First-principles data

crystal & space group & system & experiment & theory & remark & result \\
\hline
Pb$_3$SnTi$_2$O$_9$ & Cmmm, No. 65 & - & - & DFT (LDA) & - & cell volume per atom 12.4 Å^3/atom \\
Zr$_2$N$_2$S & P6$_3$/mmc, No. 194 & uniaxial strain ε = -3% along [1-100] & unstrained Zr2N2S (P63/mmc): volume = 14.47 Å³/atom (diffraction) & DFT (LDA) & - & cell volume per atom 13.8 Å^3/atom \\
ZrNbN2 & Imma & - & - & DFT-r2SCAN & - & maximum first-shell Nb–neighbour separation r$_{max}$ 2.249 angstrom \\
ordered SnS$_{0.5}$Se$_{0.5}$ & Pmn2$_1$, No. 31 & (010) biaxial strain, ε = +1.5% & - & rev-vdW-DF2 & - & maximum first-shell S–neighbour separation r$_{max}$ 2.720 angstrom; ε$_{zz}$ (z normal to the (010) plane) -0.792 % \\
Li$_2$ZrWO$_6$ & P4/m, No. 83 & - & - & PBE+U & without LO-TO splitting & ω$_{max}$(Γ) 851 1/cm \\
AgAl3 & C2/m & +0.8% biaxial strain in the (001) plane & - & EAM (force field) & - & total energy per atom referenced to zero strain 0.844 meV per atom; average in-plane normal stress (+ tensile, − compressive) 0.991 GPa \\
Ge2SiN4 & Fd-3m & - & - & DFT-PBEsol & - & arithmetic mean of the Voigt and Reuss shear moduli 196.1 GPa; Young's modulus E in the Hill approximation 470.3 GPa; elastic modulus C$_{11}$ 440.7 GPa; elastic modulus C$_{12}$ 170.8 GPa; elastic modulus C$_{44}$ 251.8 GPa \\
ordered W$_{0.5}$Mo$_{0.5}$O$_3$ & P2$_1$/m, No. 11 & (001) biaxial strain, ε = +3% & - & DFT-PBE & - & unit-cell edge length a 6.908 angstrom; unit cell dimension b 5.489 angstrom; cell length c 6.517 angstrom; D$_{calc}$ 5.203 g/cm3; ⟨d$_{NN}$⟩ 1.830 angstrom; min. Mo–1NN distance 1.721 angstrom \\